DFT results

trigonal Ge1 Si6 Sn1 (space group P3m1, trigonal) by HSE06 => calculated bandgap 0.40 eV
tetragonal nickel oxide (NiO) (space group P4_2/mmc, tetragonal) by r2SCAN => cell volume per atom 9.7 Å³/atom [lab value: NiO (Fm-3m): volume 9.12 Å³/atom (diffraction)]
MnCoNiTl (space group F-43m) by SCAN => net spin moment 1.38 Bohr magnetons per atom
monoclinic scandium hafnium oxide (Sc2HfO5) (space group C2/c, monoclinic) by SevenNet-0 (machine-learned potential) (remark: without LO-TO splitting) => highest Γ-point phonon frequency 701 1/cm
tetragonal Ni-In compound NiIn2 (space group I4/mcm, tetragonal), on the lattice of IrIn2 by PBEsol => average nearest-neighbour interatomic distance 2.743 Å, average distance from the Ni site to its 10 nearest neighbors 2.766 Å
tetragonal Mg-Ce-Sn compound MgCeSn (space group I4/mmm, tetragonal), +2% biaxial strain in the (100) plane by PET-OMat-S (machine-learned potential) => min. optical phonon freq. at Γ (imag. as negative) 52.34 1/cm
orthorhombic thallium vanadium oxide (Tl3VO4) (space group Imm2, orthorhombic), +1.5% uniaxial strain along [100] by MACE-MPA-0 (machine-learned potential) => E_strain 0.588 meV atom⁻¹, stress along the uniaxial loading direction (positive for tension) 0.570 GPa
tetragonal cesium strontium chloride (CsSrCl3) (space group P4/mbm, tetragonal) by r2SCAN => calculated bandgap 5.92 eV
tetragonal Ti-Pd-Zn compound TiPd5Zn (space group P4/mmm, tetragonal) by LDA => average DOS within approximately ±0.2 eV of the Fermi level 0.728 states/eV per atom
tetragonal titanium germanide (Ti2Ge) (space group I4/mmm, tetragonal) by vdW-DF2 => cell volume per atom 17.3 Å³/atom
tetragonal S1 Sr2 Te1 (space group P4/mmm, tetragonal) by DD-PBE0 => calculated bandgap 3.01 eV
tetragonal Cl5 Cs2 K1 O1 Zr1 (space group I4mm, tetragonal) by RS-DDH => calculated smallest valence-to-conduction band gap at the same k-point 6.920 eV
Ta2V2CN (space group P3m1), on the lattice of Ta2Nb2CN by PBEsol => phonon-limited basal-plane resistivity at 300 K 35.26 μΩ-cm, phonon resistivity ρph parallel to c at T = 300 K 34.08 μΩ-cm, λ 0.398, electronic mean free path ℓ at 300 K 4.520 nm
orthorhombic B3 N1 P2 (space group Cmcm, orthorhombic) by rVV10 (remark: doubtful: the cell and its end members may not have kept one structure) => ΔH_mix relative to BN (P63/mmc) and BP (P63/mmc) 139.9 meV atom⁻¹
orthorhombic thallium niobium oxide (Tl3NbO4) (space group Imm2, orthorhombic), at 6 GPa by r2SCAN => maximum distance from Tl to its first-shell neighbors 2.661 Å, volume change -14.57 %
hexagonal Ge1 Mn1 N2 (space group P6_3/mmc, hexagonal) by r2SCAN => min. optical phonon freq. at Γ (imag. as negative) 65.88 1/cm